Computed values

- CuCoO(PO₄) (space group C2/c): r²SCANh calculated band gap Eg 2.10 eV
- Tl2CuNiCl6 (space group P4/mmm): HSE06 Heyd–Scuseria–Ernzerhof (HSE06) energy gap Eg 1.11 eV
- Ba₂NiIrO₆ (barium nickel iridium oxide) (space group R-3m): r2SCAN net magnetic moment μ 0.20 μ_B/atom
- NaUOsO₆ (sodium uranium osmium oxide) (space group P2₁): r2SCAN net magnetic moment μ 0.00 μ_B/atom
- Co₂NbIn intermetallic (space group Fm-3m): r2SCAN net magnetic moment μ 0.50 μ_B/atom
- CaCuF4 (space group I4/mcm): r2SCAN mean atomic volume 12.4 A^3/atom; vs expt.: volume = 12.43 Å³/atom (diffraction)
- Ti₃AuH₃ (titanium gold hydride) (space group Pm-3n): r2SCAN magnitude of the volume change on inserting all its H 11.3 %
- NaZnB₂O₄F (space group P2₁): r²SCAN+rVV10 bulk modulus 64 GPa
- Na3BO3 (space group P63/m): r2SCAN net magnetic moment μ 0.00 μ_B/atom
- KMoF₄ (potassium molybdenum fluoride) (space group P4/mbm): PBE ΔEf -2.42 eV per atom
- MnV₄N₅ (manganese vanadium nitride) (space group Cmcm): r2SCAN ΔEf -1.15 eV per atom
- Gd₃PdAl₅ intermetallic (space group P-62m): PBE crystal density 6.20 g/cm³, formation energy ΔEcp relative to the most competing phases 12 meV/atom, crystal binding energy relative to isolated atoms 4.17 eV per atom, DOS(EF) 0.37 per eV per atom